DFT results

Calculations on Pt3YCa6 in P63mc, #186 with GGA-PBE yield an average volume per atom of 29.0 Å^3/atom.

With GGA-PBE, we obtain for CuInBr4 in I-4 an average volume per atom of 36.7 Å^3/atom.

Calculations on Cs2SO4 (caesium sulphate) in C2/m, #12 with GGA-PBE yield an average volume per atom of 25.9 Å^3/atom. Experiment gives Cs2SO4 (Pnma) a volume of 20.00 Å³/atom (diffraction).

Calculations on UOCl4 in I4/m with r2SCAN+rVV10 yield an average volume per atom of 26.3 Å^3/atom.

With r2SCAN+rVV10, we obtain for CuFeI4 in I-4 an average volume per atom of 34.7 Å^3/atom.

With r2SCAN+rVV10, we obtain for inverse spinel cobalt ferrite in Imma, #74 an average volume per atom of 10.2 Å^3/atom.

Calculations on Ni20Hf3Si6 in Fm-3m, #225 with r²SCAN yield an average volume per atom of 11.9 Å^3/atom.

Calculations on V2FeSe4 in Pm, #6 with r²SCAN yield an average volume per atom of 20.2 Å^3/atom.

Calculations on TbNaO2 in C2, #5 with r²SCAN yield an average volume per atom of 13.6 Å^3/atom.

With r2SCAN+rVV10, we obtain for SbAs3 in R3, #146 an average volume per atom of 25.7 Å^3/atom.

With r2SCAN+U, we obtain for MnK2OF4 in P4/mmm, #123 an average volume per atom of 15.7 Å^3/atom.

With r²SCAN, we obtain for KNbO3 in P63/mmc an average volume per atom of 14.3 Å^3/atom. In the lab, KNbO3 (P4mm) shows a volume of 12.98 Å³/atom (diffraction).

Calculations on RuFeLiO4 in Imma, #74 with r2SCAN+U yield an average volume per atom of 10.6 Å^3/atom.

With r²SCAN, we obtain for Sc2Ag2BaS5 in P4/mmm, #123 an average volume per atom of 24.7 Å^3/atom.

With GGA-PBE, we obtain for Tl2Pd3Se2 in R-3m, #166 an average volume per atom of 22.0 Å^3/atom.

With r2SCAN+rVV10, we obtain for RbSnBr3 in Pnma an average volume per atom of 35.7 Å^3/atom.

With r²SCAN, we obtain for Mn3B4 in Immm, #71 an average volume per atom of 8.1 Å^3/atom. Experimentally, it has a volume of 8.24 Å³/atom (diffraction).

With GGA-PBE, we obtain for Ir4SrB4 in P42/n, #86 an average volume per atom of 13.2 Å^3/atom.

With r2SCAN+U, we obtain for NiAgF4 in P21/c, #14 an average volume per atom of 12.6 Å^3/atom.

Calculations on Cu2MnGa in Fm-3m with r²SCAN yield an average volume per atom of 12.9 Å^3/atom.

With GGA-PBE, we obtain for CoCeAs in F-43m, #216 an average volume per atom of 19.4 Å^3/atom.

Calculations on TlCuSeO5H in P21/m, #11 with r2SCAN+rVV10 yield an average volume per atom of 13.2 Å^3/atom. When TlCuSeO5H (P21/m) is measured, the volume is 13.69 Å³/atom (diffraction).

With r2SCAN+rVV10, we obtain for HgCs2Br2Cl2 in I4/mmm, #139 an average volume per atom of 35.9 Å^3/atom.

With r²SCAN, we obtain for Sc3Y5O12 in P-1, #2 an average volume per atom of 12.7 Å^3/atom.